Calculated properties

scheelite-type lutetium orthophosphate was studied in HISS, where its calculated smallest valence-to-conduction band gap at the same k-point equals 8.906 eV. In experiments on LuPO4 (I41/amd), the optical gap is 8.6 eV (host exciton creation energy).
Within HISS, the (010) face of monoclinic CuHgInTe₃ in Cm (8.9 Å thick film) is found to have a calculated smallest valence-to-conduction band gap at the same k-point of 1.758 eV.